Simulation summary

2H-TaS2 (space group P63/mmc), uniaxially strained by +2.4% along [1-100] by optB88-vdW => cell volume per atom 19.8 A^3/atom [lab value: unstrained TaS2 (P63/mmc): volume = 19.18 Å³/atom (diffraction)]
trigonal Pt3SnS4Se4 (space group P3m1), at a pressure of 0.5 GPa by rev-vdW-DF2 => cell volume per atom 20.4 A^3/atom
trigonal Sn3STe5 (space group P3m1) by rev-vdW-DF2 (remark: doubtful) => cell volume per atom 29.4 A^3/atom
Ba2SnO2Te2 (space group P21/m) by GGA-PBEsol => cell volume per atom 31.7 A^3/atom